With r2SCAN, we obtain for Hg3SSe2 (space group P3m1) a volume of 28.5 Å³ per atom.

Measurements on LaFeO3 (Pnma) find a volume of 12.10 Å³/atom (50 K, diffraction). With r2SCAN, we obtain for cubic lanthanum iron oxide (space group Pm-3m) a volume of 11.8 Å³ per atom.

Calculations on In2Ga4AlSb7 (space group R3m) (+4.5% biaxial strain parallel to (11-20)) with PET-MAD-S 1.6 (machine-learned potential) yield a volume of 32.7 Å³ per atom.

With r²SCAN+D3(BJ), we obtain for In3GaSe4 (space group P3m1) a volume of 28.3 Å³ per atom.

With HSE06, we obtain for Pt4BSi (space group C2/m) a volume of 14.1 Å³ per atom.

Calculations on Ga6AlAsSb6 (space group R3m) (+1% biaxial strain in the (0001) plane) with PBEsol yield a volume of 28.3 Å³ per atom.

As measured, Pt7Cu (Fm-3m) at ambient pressure has a volume of 14.77 Å³/atom (diffraction). Calculations on Pt7Cu (space group Fm-3m) (at 10 GPa) with PBEsol yield a volume of 14.1 Å³ per atom.

With SOGGA, we obtain for Sc4PdNi3 (space group R-3m) (-2% biaxial strain parallel to (0001)) a volume of 15.4 Å³ per atom.